RbPbAsO4 (space group P21/m)
functional: r2SCAN+rVV10
energy of formation: -1.66 eV/atom

orthorhombic Sn$_3$GeO$_8$ (space group Immm)
functional: r2SCAN+rVV10
shear modulus: 101 GPa
Young's modulus: 263 GPa

Nb2Co3Ge (space group P63/mmc)
functional: DFT (r2SCAN)
energy of formation: -0.24 eV/atom

tetragonal Y$_2$CoRu$_3$Si$_4$ (space group P-4m2)
functional: Meep, on r2SCAN
wire-grid extinction ratio at 365 nm: 21.4 dB
wire-grid transmittance at 365 nm: 66 %

La3HgO2 (space group Immm)
functional: DFT (r2SCAN)
phonon-limited resistivity at 300 K along the best direction in r2SCAN: 48.96 μΩ cm

tetragonal Ba$_4$In$_2$Te$_2$S$_5$ (space group P4/mbm)
functional: r2SCAN+rVV10
shear modulus: 22 GPa
Young's modulus: 55 GPa

monoclinic AgAlSeS (space group Cc)
functional: hybrid DFT (HSE06)
calculated least direct gap: 2.72 eV

ScZrRu2 (space group Fm-3m), gap: HSE06, wavelength: 365, period: 100, width: 30, height: 200
functional: Meep, on r2SCAN
remark: a lower bound
wire-grid extinction ratio at 365 nm: 67.1 dB

orthorhombic CuInSnSe$_4$ (space group Imma)
functional: hybrid DFT (HSE06)
calculated least direct gap: 0.78 eV

tetragonal SiS$_2$ (space group I-42d)
functional: B3LYP
volume: 23.9 Å³/atom
expt.: volume = 21.34 Å³/atom (diffraction)

YCo2In (space group Pmma)
functional: DFT (r2SCAN)
remark: the magnetic order is undecided
net moment: 0.00 μB/atom

IrAs3O9 (space group C2/c)
functional: hybrid DFT (HSE06)
calculated band gap: 2.08 eV

tavorite-type LiV(PO$_4$)F
functional: r2SCAN+U
density: 3.27 g/cm³
energy above competing phases: -14 meV/atom

cubic MnRh (space group Pm-3m)
functional: DFT (r2SCAN)
chroma C*: 3
lightness L*: 81
redness a*: 1
yellowness b*: 3
least plasma energy over polarisations: 3.50 eV
ratio of the second-greatest to the greatest of the three principal plasma energies: 1

tetragonal ZnF$_2$
functional: r2SCAN0
calculated band gap: 7.46 eV
expt.: band gap = 7.0 eV

InAlTe3 (space group Cc)
functional: DFT (r2SCAN)
calculated Kane energy of the transition across the least direct gap: 2.25 eV

monoclinic Ba$_2$Cu$_2$O$_3$ (space group C2/m)
functional: Meep, on r2SCAN with the gap of HSE06
efficiency of a flat lens's zone at 532 nm: 28.9 %

monoclinic Cu$_2$AlS$_3$ (space group Cc)
functional: hybrid DFT (HSE06)
energy of formation: -0.68 eV/atom

KCl
functional: the Bethe-Salpeter equation for an X-ray absorption spectrum (on r2SCAN's bands)
cross-section at the first peak of the Cl K edge by the Bethe-Salpeter equation: 0.33 Mb

hexagonal Y$_4$GaN$_3$ (space group P6$_3$/mmc)
functional: DFT (r2SCAN)
shear modulus: 84 GPa
Young's modulus: 205 GPa

tetragonal LiAlTiO$_4$ (space group P4$_3$22), temperature: 300
functional: hybrid DFT (HSE06)
lattice thermal conductivity along c at 300 K by the Boltzmann equation in HSE06: 7.00 W/(m K)

cubic Ni$_7$Ga (space group Fm-3m)
functional: DFT (r2SCAN)
largest atomic moment: 0.87 μB
magnetisation: 0.54 T
size of the spin polarisation at Fermi level: 65 %
lead of parallel spins over the best other order: 38 meV per magnetic atom

PbSn4Te5 (space group I4/mmm)
functional: r2SCAN+rVV10
volume: 32.5 Å³/atom

tetragonal Ti$_6$Ga$_2$C (space group P4/mmm)
functional: DFT (r2SCAN)
bulk modulus: 136 GPa